{"formula": "Cs2GeF6", "sg": "Fm-3m", "lab value": "highest zone-centre phonon 614 cm⁻¹ (powder, Raman)", "xc": "hybrid DFT (HSE06)", "remark": "without LO-TO splitting", "ω_max(Γ) [cm-1]": 604}
{"formula": "α-Y2TiO5", "xc": "hybrid DFT (HSE06)", "remark": "without LO-TO splitting", "ω_max(Γ) [cm-1]": 880}
{"formula": "orthorhombic CaCu4Al", "sg": "Cmmm", "xc": "DFT-PBEsol", "formation energy from the elements [eV per atom]": -0.20}
{"formula": "hexagonal WCo2P3", "sg": "P-6m2", "xc": "DFT (r2SCAN)", "volumetric mass density [g/cm^3]": 8.65, "cohesive energy [eV per atom]": 5.07, "DOS at the Fermi level [per eV per atom]": 0.388}
{"formula": "Cs2LuF5", "sg": "Imm2", "xc": "DFT (r2SCAN)", "remark": "without LO-TO splitting", "ω_max(Γ) [cm-1]": 442}
{"formula": "orthorhombic RbNbSeS2", "sg": "Cmc2_1", "xc": "DFT (r2SCAN)", "V/N [Å³/atom]": 27.8}
{"formula": "K3CuMo2O8", "sg": "C2", "xc": "DFT (r2SCAN)", "volumetric mass density [g/cm^3]": 3.50, "signed distance to the hull of all other phases (positive above) [meV atom⁻¹]": 49, "cohesive energy [eV per atom]": 4.91}
{"formula": "BeThN2", "sg": "R-3m", "xc": "r²SCAN+rVV10", "V/N [Å³/atom]": 16.3}
{"formula": "trigonal Al2I3Br3", "sg": "P31m", "case": "temperature: 300, doping: 19", "xc": "a constant relaxation time in r²SCAN with spin-orbit coupling", "CRTA Seebeck coefficient α at 300 K for 10¹⁹ cm⁻³ electron doping [μV/K]": -255, "S (p = 10¹⁹ cm⁻³, T = 300 K, constant τ) [μV/K]": 324}
{"formula": "orthorhombic TiSnO4", "sg": "Cmmm", "xc": "DFT (r2SCAN)", "formation energy from the elements [eV per atom]": -2.56}
{"formula": "monoclinic Li5ReO6", "sg": "C2/m", "xc": "DFT (r2SCAN)", "electron density-of-states effective mass [m0]": 2.90, "lightest principal electron mass [m0]": 1.78, "electron effective mass in the heaviest direction [m0]": 2.40, "vertical energy gap from the conduction band edge to the next band up [eV]": 0.41, "m*_DOS,h [m0]": 7.90, "hole effective mass in the lightest direction [m0]": 2.42}
{"formula": "tetragonal NaLiBeI4", "sg": "I-4", "xc": "r²SCAN+rVV10", "formation energy from the elements [eV per atom]": -1.05}
{"formula": "tetragonal LiCu2TaTe4", "sg": "P-42m", "xc": "DFT (r2SCAN)", "V/N [Å³/atom]": 29.2}
{"formula": "monoclinic HgPdPt3S5", "sg": "C2", "xc": "r²SCAN+rVV10", "frequency of the lowest-lying optic mode at the zone centre [cm-1]": 26, "highest zone-centre phonon wavenumber with the longitudinal-optical (LO) correction [cm-1]": 457}
{"formula": "trigonal Ti2Hg2C", "sg": "P-3m1", "xc": "PBEsol with the coupling to phonons", "electronic heat capacity coefficient γ_el [mJ/(mol K²)]": 5.81}
{"formula": "orthorhombic NaHoTi2O6", "sg": "Pmn2_1", "xc": "DFT-PBEsol", "V/N [Å³/atom]": 10.8}
{"formula": "trigonal SrMg2As2", "sg": "P-3m1", "xc": "DFT (r2SCAN)", "calculated band gap [eV]": 1.74}
{"formula": "orthorhombic Be7TaO9F", "sg": "P222_1", "xc": "DFT (r2SCAN)", "volumetric mass density [g/cm^3]": 4.67, "cohesive energy [eV per atom]": 6.41}
{"formula": "orthorhombic CaIrSn2", "sg": "Cmcm", "xc": "DFT (r2SCAN)", "volumetric mass density [g/cm^3]": 8.77, "signed distance to the hull of all other phases (positive above) [meV atom⁻¹]": -47, "cohesive energy [eV per atom]": 4.56, "DOS at the Fermi level [per eV per atom]": 0.34}
{"formula": "orthorhombic Re2BeB", "sg": "Amm2", "xc": "DFT (r2SCAN)", "magnetic moment per atom [μB per atom]": 0.00}
{"formula": "orthorhombic Sc3FeC4", "sg": "Immm", "xc": "DFT (r2SCAN)", "max. atomic moment [μB]": 2.26, "magnetization [T]": 0.06, "magnitude of the spin polarization at the Fermi level [%]": 5, "energy of the lowest non-ferromagnetic order relative to the ferromagnetic state [meV per magnetic atom]": -42}
{"formula": "tetragonal Cs2ZnO2", "sg": "I4/mmm", "xc": "DFT (r2SCAN)", "formation energy from the elements [eV per atom]": -1.40}
{"formula": "monoclinic LuTiO3I", "sg": "C2/m", "xc": "hybrid DFT (HSE06)", "calculated band gap [eV]": 2.83}
{"formula": "tetragonal LiAlSi", "sg": "P4/nmm", "xc": "DFT-PBEsol", "ω_ln [meV]": 19.0, "London magnetic penetration depth of the defect-free crystal [nm]": 99, "coherence length ξ of the defect-free superconductor [nm]": 2489, "λ⟨ω²⟩ [meV²]": 234}
{"formula": "tetragonal Pt4SeS3", "sg": "P-4m2", "xc": "hybrid DFT (HSE06)", "calculated smallest valence-to-conduction band separation at the same k-point [eV]": 1.57}
{"formula": "hexagonal BaMg3Hg2", "sg": "P6/mmm", "xc": "DFT (r2SCAN)", "ρ(300 K) for 8 nm × 8 nm wire from r2SCAN [μΩ·cm]": 23.5}
{"formula": "Fe2P-type Mn2P", "sg": "P-62m", "xc": "DFT (r2SCAN)", "r.m.s. velocity on the Fermi surface [10⁵ m/s]": 2.55}
{"formula": "trigonal SrCaZnBiAs", "sg": "P3m1", "xc": "hybrid DFT (HSE06)", "formation energy from the elements [eV per atom]": -0.76}
{"formula": "TcN", "sg": "F-43m", "xc": "r²SCAN+rVV10", "calculated band gap [eV]": 0.00}
{"formula": "monoclinic Na2SnO3", "sg": "C2/m", "xc": "r²SCAN+rVV10", "V/N [Å³/atom]": 11.8}
{"formula": "trigonal LiSbTeO6", "sg": "P312", "xc": "r²SCAN+rVV10", "volumetric mass density [g/cm^3]": 5.45, "signed distance to the hull of all other phases (positive above) [meV atom⁻¹]": 5, "cohesive energy [eV per atom]": 4.16}
{"formula": "tetragonal Rb2KO(NO2)", "sg": "I4cm", "xc": "DFT (r2SCAN)", "formation energy from the elements [eV per atom]": -1.04}